Computed values

compound  symmetry  theory  remark  result  observed
Ba4 Cu1 O5  P21/m  r2SCAN meta-GGA  -  site magnetic moment (max.) 0.47 μ_B; net magnetization 0.00 T; ferromagnetic stabilization energy relative to the lowest competing magnetic order -72 meV per magnetic atom  -
Cu2 F6 K1 Rb1  P4/m  HSE06 hybrid DFT  -  site magnetic moment (max.) 0.81 μ_B; net magnetization 0.00 T; ferromagnetic stabilization energy relative to the lowest competing magnetic order -29 meV per magnetic atom  -
Cr1 Rb4 S4  P-421c  DFT (PBE)  -  site magnetic moment (max.) 1.71 μ_B; net magnetization 0.00 T; ferromagnetic stabilization energy relative to the lowest competing magnetic order -1 meV per magnetic atom  -
Ba1 Cu2 O8 Pd4  Cmmm  r2SCAN meta-GGA  -  site magnetic moment (max.) 0.47 μ_B; net magnetization 0.00 T; magnitude of the spin polarisation P at the Fermi energy 0.0 %; ferromagnetic stabilization energy relative to the lowest competing magnetic order -19 meV per magnetic atom  -
Li5Fe4O9  C2/m  r2SCAN+U  -  site magnetic moment (max.) 3.97 μ_B; net magnetization 0.00 T; magnitude of the spin polarisation P at the Fermi energy 0.0 %; ferromagnetic stabilization energy relative to the lowest competing magnetic order -38 meV per magnetic atom  -
Mn2O3  Immm  r2SCAN meta-GGA  -  site magnetic moment (max.) 3.45 μ_B; net magnetization 1.76 T; magnitude of the spin polarisation P at the Fermi energy 100 %; ferromagnetic stabilization energy relative to the lowest competing magnetic order 3 meV per magnetic atom  Mn2O3 (Pbca): ordered moment 3.1 μB (for Mn, 2 K, neutron powder diffraction)
As2 Cu1 K1 Mn2  I41md  r2SCAN meta-GGA  -  site magnetic moment (max.) 4.04 μ_B; net magnetization 0.00 T; ferromagnetic stabilization energy relative to the lowest competing magnetic order -389 meV per magnetic atom  -
NiFeVO5  C2/c  PBE+U  -  site magnetic moment (max.) 3.87 μ_B; net magnetization 0.00 T; ferromagnetic stabilization energy relative to the lowest competing magnetic order -84 meV per magnetic atom  -
Ba1 Bi2 Mg1 Mn1  I-4m2  r2SCAN meta-GGA  -  site magnetic moment (max.) 4.32 μ_B; net magnetization 0.00 T; ferromagnetic stabilization energy relative to the lowest competing magnetic order -86 meV per magnetic atom  -
Fe2 Hf1 Lu1 O6  P21/m  r2SCAN+U  -  site magnetic moment (max.) 3.94 μ_B; net magnetization 0.00 T; ferromagnetic stabilization energy relative to the lowest competing magnetic order -35 meV per magnetic atom  -
Cr1 Mn1 O6 V1  P42nm  r2SCAN+U  the magnetic order is undecided  site magnetic moment (max.) 2.57 μ_B; net magnetization 0.00 T; ferromagnetic stabilization energy relative to the lowest competing magnetic order -0.6 meV per magnetic atom  -
La1 O3 V1  R-3c  DFT (PBEsol)  -  site magnetic moment (max.) 1.13 μ_B; net magnetization 0.00 T; magnitude of the spin polarisation P at the Fermi energy 0.0 %  La1 O3 V1 (phase not stated): ordered moment 1.3 μB (for V, C-type antiferromagnetic phase, approximate)
Cl1 Mo1 N1  Pmmn  r2SCAN+D4  -  site magnetic moment (max.) 0.52 μ_B; net magnetization 0.00 T; magnitude of the spin polarisation P at the Fermi energy 0.0 %; ferromagnetic stabilization energy relative to the lowest competing magnetic order -53 meV per magnetic atom  -
HfMn3Rh4  R-3m  r2SCAN meta-GGA  -  site magnetic moment (max.) 3.91 μ_B; net magnetization 1.33 T; magnitude of the spin polarisation P at the Fermi energy 36 %; ferromagnetic stabilization energy relative to the lowest competing magnetic order 26.7 meV per magnetic atom  -
Ca2 O4 V1  I4/mmm  r2SCAN+U  -  site magnetic moment (max.) 0.75 μ_B; net magnetization 0.00 T; ferromagnetic stabilization energy relative to the lowest competing magnetic order -78 meV per magnetic atom  -
Ag2 Cl4 Ni1  Cmmm  r2SCAN+U  -  site magnetic moment (max.) 1.69 μ_B; net magnetization 0.00 T; ferromagnetic stabilization energy relative to the lowest competing magnetic order -1 meV per magnetic atom  -